TASK gives InAl2BN4 (P-42m, no. 111) a calculated smallest direct gap of 3.053 eV.
r2SCAN gives RbLiHfF6 (P312, no. 149) a cell volume per atom of 17.1 Å³ per atom.
r2SCAN+D3(BJ) predicts that SnPt3Te8 (C2/m, no. 12) has a softest optical mode frequency at q = 0 (negative if unstable) of 31.26 1/cm.
HSE06 gives MnIr3 (Pm-3m, no. 221) (remark: doubtful) a softest optical mode frequency at q = 0 (negative if unstable) of 105.1 1/cm.
HSE06 predicts that Ca2N2F (C2/c) (-1% biaxial strain in the (001) plane) has a mean density of states in a window of roughly ±0.2 eV centred on EF of 0.149 states/eV per atom, a strain energy per atom of 1.149 meV per atom and a mean biaxial stress (tension positive) of -1.259 GPa.
r2SCAN gives ordered Ga0.5Al0.5N (P4/mmm, no. 123) (at 3 GPa) a calculated bandgap of 1.78 eV.
r2SCAN predicts that ZrAl2Si (I4/mmm) has a formation energy per atom of -0.47 eV per atom.
SevenNet-l3i5 (machine-learned potential) predicts that CsLi2Sb (Fm-3m, no. 225) has a softest optical mode frequency at q = 0 (negative if unstable) of 67.29 1/cm.
HSE06 gives TaNb4N5 (Amm2) (on the lattice of TaW4N5) a calculated bandgap of 0.00 eV.
evGW@r2SCAN predicts that SrVNO2 (Ima2, no. 46) has a calculated bandgap of 3.87 eV.
r2SCAN gives TaNb3C2As2 (P3m1, no. 156) a softest optical mode frequency at q = 0 (negative if unstable) of 101.0 1/cm.
r2SCAN predicts that Al4N3Sb (Cm) has a mean Sb-site bond distance (CN = 4) of 2.751 Å.
mBJ predicts that BaZrAsPO8 (Cm) (-2.4% biaxial strain in the (001) plane, other dimensions held) has a calculated bandgap of 5.37 eV.
r2SCAN gives HfNb2C2 (Immm, no. 71) (remark: without LO-TO splitting) an ω_max(Γ) of 635 1/cm.
Tersoff (force field) predicts that GeSi3 (P-4m2) (at 0.5 GPa) has a cell volume per atom of 20.5 Å³ per atom.
HSE06 gives LaTiPt2Ga (I-4m2) a calculated bandgap of 0.00 eV.
WC predicts that Ti3MnFe2 (P4/mmm, no. 123) has a net magnetic moment μ of 0.08 μ_B/atom.
r2SCAN predicts that PtN2 (Pa-3) (+0.75% uniaxial strain along [001]) has a D_calc of 13.15 g/cc, a mean nearest-neighbor separation of 1.639 Å, a shortest bond length from N to its first coordination sphere of 1.417 Å, a maximum distance from N to its first-shell neighbors of 1.417 Å and an average transverse strain of -0.083 %.
PBEsol gives YInF6 (Fm-3m, no. 225) a bulk modulus B0 of 84 GPa.
HSE06 predicts that Cs2ZnCl2Br2 (I4/mmm, no. 139) (remark: without LO-TO splitting) has an ω_max(Γ) of 184 1/cm.
HSE06 predicts that HfZrInGa (P4mm, no. 99) has a calculated bandgap of 0.00 eV.
r2SCAN gives MgAgAl (Cmcm, no. 63) an electron-phonon coupling constant λ of 0.467 and an electronic mean free path ℓ at room temperature of 11.10 nm.
PET-OMAD-S (machine-learned potential) predicts that In4PAsBi2 (P-42m, no. 111) has a GH of 17.38 GPa, a Hill Young's modulus EH of 46.20 GPa, a C11 of 59.92 GPa, a C12 of 36.73 GPa, a C13 of 37.48 GPa and a C33 of 61.37 GPa.
HSE06 predicts that hcp Fe (sheared by +1.5% between the [0001] and [1-100] axes) has a mean density of states in a window of roughly ±0.2 eV centred on EF of 0.793 states/eV per atom, a mean carrier speed at the Fermi energy of 5.379 10⁵ m/s, a strain energy per atom of 1.384 meV per atom and a shear stress of 3.057 GPa.
Experimentally, NO2 (P21/c) at ambient pressure has a volume of 13.54 Å³/atom (228 K, diffraction). HSE06+D3 predicts that monoclinic NO2 (at 4 GPa) has a cell volume per atom of 10.8 Å³ per atom.
HSE12s gives VSTe (P3m1, no. 156) (cell parameters taken from SnSTe) a calculated bandgap of 0.00 eV.
Experiment gives ZrS2 (hexagonal, P-3m1) a formation enthalpy of -577.4 kJ/mol (298 K). PBEsol gives ZrS2 (Fd-3m, no. 227) a formation energy per atom of -1.59 eV per atom.
MEAM (force field) predicts that PtNi (R-3m, no. 166) (+0.5% isotropic strain within the (11-20) plane) has a cell volume per atom of 13.3 Å³ per atom.
mBEEF gives In3Ga2AlP6 (C222, no. 21) a calculated smallest direct gap of 1.752 eV.
HSE06 predicts that ScInSe2 (P63/mmc, no. 194) (+2% isotropic strain within the (0001) plane) has a softest optical mode frequency at q = 0 (negative if unstable) of 35.40 1/cm.
Experiment gives CdO (Fm-3m) a band gap of 0.8 eV. M08-HX predicts that CdO (P3m1, no. 156) has a calculated bandgap of 3.82 eV.
PBEsol predicts that IrRh2Pt (I-4m2, no. 119) has an electrical resistivity at 300 K of 7.2 μΩ·cm.